Calculated properties

According to PET-OMat-S (machine-learned potential), BaNiS3 (space group P6_3/mmc) (remark: without LO-TO splitting) has a highest phonon wavenumber at q = 0 (without LO–TO splitting) of 338 cm^-1.

At the PET-OMat-S (machine-learned potential) level, In2GaB2N5 (space group R3m) (remark: without LO-TO splitting) shows a highest phonon wavenumber at q = 0 (without LO–TO splitting) of 1196 cm^-1.

According to PBEsol, Ni5AuIn9 (space group P31m) (remark: without LO-TO splitting) has a highest phonon wavenumber at q = 0 (without LO–TO splitting) of 222 cm^-1.

According to MACE-MPA-0 (machine-learned potential), TiAg2Al4 (space group R-3m) (remark: without LO-TO splitting) has a highest phonon wavenumber at q = 0 (without LO–TO splitting) of 284 cm^-1.

At the PET-OMat-S (machine-learned potential) level, FeIn2S4 (iron indium sulfide) (space group I-4) (remark: without LO-TO splitting) shows a highest phonon wavenumber at q = 0 (without LO–TO splitting) of 306 cm^-1. In the lab, FeIn2S4 (alloy, Fd-3m) shows a highest zone-centre phonon of 370 cm⁻¹ (Raman scattering).

According to PET-OMat-S (machine-learned potential), Li8Hg (space group I4/mmm) (remark: without LO-TO splitting) has a highest phonon wavenumber at q = 0 (without LO–TO splitting) of 325 cm^-1.

At the PET-OMat-S (machine-learned potential) level, HfV2N (space group P4/nmm) (remark: without LO-TO splitting) shows a highest phonon wavenumber at q = 0 (without LO–TO splitting) of 510 cm^-1.

At the PET-OMAD-S (machine-learned potential) level, Mg3Pb3Cu4In4 (space group Cm) (Cm order with 88% unlike pairs) (remark: without LO-TO splitting) shows a highest phonon wavenumber at q = 0 (without LO–TO splitting) of 229 cm^-1.

At the PET-MAD-S 1.6 (machine-learned potential) level, Rb2Sc2As2S (space group I4/mmm) (remark: without LO-TO splitting) shows a highest phonon wavenumber at q = 0 (without LO–TO splitting) of 441 cm^-1.

According to MACE-MPA-0 (machine-learned potential), Mg2La2Sb2N (space group I4/mmm) (remark: without LO-TO splitting) has a highest phonon wavenumber at q = 0 (without LO–TO splitting) of 377 cm^-1.

According to HSE06, CaCo2Pb2 (space group I4/mmm) (remark: without LO-TO splitting) has a highest phonon wavenumber at q = 0 (without LO–TO splitting) of 233 cm^-1.

At the rVV10 level, C14H10In2Cl4O4 (space group P-1) (remark: doubtful: it relaxed to a cell whose proportions differ from the given one's by over 8%; without LO-TO splitting) shows a highest phonon wavenumber at q = 0 (without LO–TO splitting) of 3123 cm^-1.

At the SevenNet-l3i5 (machine-learned potential) level, Ta6MoW4Ir (space group Imm2) (remark: without LO-TO splitting) shows a highest phonon wavenumber at q = 0 (without LO–TO splitting) of 188 cm^-1.

According to HSE06, TiNbN (space group P4/nmm) (remark: without LO-TO splitting) has a highest phonon wavenumber at q = 0 (without LO–TO splitting) of 618 cm^-1.

According to PBEsol, Cs2GaH4F (space group P4/mmm) (remark: without LO-TO splitting) has a highest phonon wavenumber at q = 0 (without LO–TO splitting) of 1491 cm^-1.

According to HSE06, Pb2CdTe3 (space group I4/mmm) (remark: without LO-TO splitting) has a highest phonon wavenumber at q = 0 (without LO–TO splitting) of 122 cm^-1.